Simulation summary

| Formula | Symmetry | Case | Method | Work function [eV] | experimental value |
|---|---|---|---|---|---|
| (10-10) 4H-Ag surface | - | - | DFT (r2SCAN) | 4.35 | Ag (phase not stated): work function 4.64 eV (one particular crystal face) |
| V3Si2O8 | P21/c | (10-1) surface | r2SCAN+rVV10 | 4.93 | - |
| (132) orthorhombic Rh6CuIn3Ga2 surface | Cmmm | - | DFT (r2SCAN) | 4.63 | - |
| (101) tetragonal MnGaAl2 surface | I4/mmm | - | DFT (r2SCAN) | 4.34 | - |
| (100) tetragonal Zr4Cu3 surface | I4/mmm | - | DFT (r2SCAN) | 3.93 | - |
| (012) monoclinic Zr2NiCu surface | P21/m | non-spin-polarized | DFT (r2SCAN) | 3.78 | - |
| Pd3Ge2 | Cmcm | (110) surface | RPBE | 4.41 | - |
| (10-12) hexagonal Dy5Tl3 surface | P63/mcm | - | DFT (r2SCAN) | 3.66 | - |
| (211) cubic Sc12Co6Te surface | Im-3 | - | DFT (r2SCAN) | 3.08 | - |
| FeSi2 | Cmce | (101) surface, no spin | DFT (r2SCAN) | 4.91 | FeSi2 (Cmce): work function 4.7 eV (film, ultraviolet photoelectron spectroscopy) |
| (211) orthorhombic HoRh4Si2 surface | Pnma | - | DFT (r2SCAN) | 3.98 | - |
| (221) orthorhombic Mn5Co3 surface | Cmmm | - | DFT (r2SCAN) | 4.61 | - |
| (10-1) monoclinic VFeAs2 surface | P21/m | - | DFT (r2SCAN) | 4.79 | - |
| CoMnO3 | R-3 | (0001) surface | DFT (r2SCAN) | 4.49 | - |
| (10-1) monoclinic Dy3U2Ru4 surface | C2/m | - | DFT (r2SCAN) | 2.85 | - |
| (11-20) rhombohedral Mg4Ag5In surface | R-3m | - | DFT (r2SCAN) | 4.19 | - |
| Gd2Tl | P63/mmc | (11-20) surface | DFT (r2SCAN) | 3.36 | - |
| Zr3C2 | Fddd | (013) surface | DFT (r2SCAN) | 3.38 | - |
| (110) tetragonal TiTaMo surface | I4mm | - | DFT (r2SCAN) | 4.65 | - |
| Ba4Cu2Sc2O9 | Fmmm | (001) surface | DFT (r2SCAN) | 5.04 | - |
| (302) monoclinic LaPt2Ge2 surface | P21/c | - | DFT (r2SCAN) | 3.96 | - |
| (10-10) Ti3GaC2 MAX phase surface | - | - | DFT-PBEsol | 3.91 | - |
| (0001) hexagonal HoMn6Sn4Ge2 surface | P6/mmm | - | RPBE | 4.45 | - |
| Mn2Fe3 | C2/c | (010) surface | DFT (r2SCAN) | 4.05 | - |